rock-salt ScN | BLYP (remark: doubtful: the gap is so narrow that the bands may be crossed or inverted) | calculated smallest direct gap 1.041 eV; vs lab value: smallest direct gap 2.1 eV (rock-salt)
α-quartz SiO2(0001) slab [P3_121, trigonal], 5.5 Å slab | HSE06@PBE | calculated smallest direct gap 5.441 eV; vs lab value: bulk SiO2 (P42/mnm): optical gap 8.75 eV (single crystal, 290 K, optical absorption threshold)
zinc-blende GaAs [F-43m, cubic] | r2SCAN meta-GGA | calculated smallest direct gap 0.939 eV; vs lab value: band gap 1.43 eV (zincblende)
3R-MoSe2 [R3m, rhombohedral], isolated sheet, layer number N = 1 | PBE0@PBE | calculated smallest direct gap 2.854 eV; vs lab value: bulk MoSe2 (P63/mmc): smallest direct gap 1.42 eV (bulk)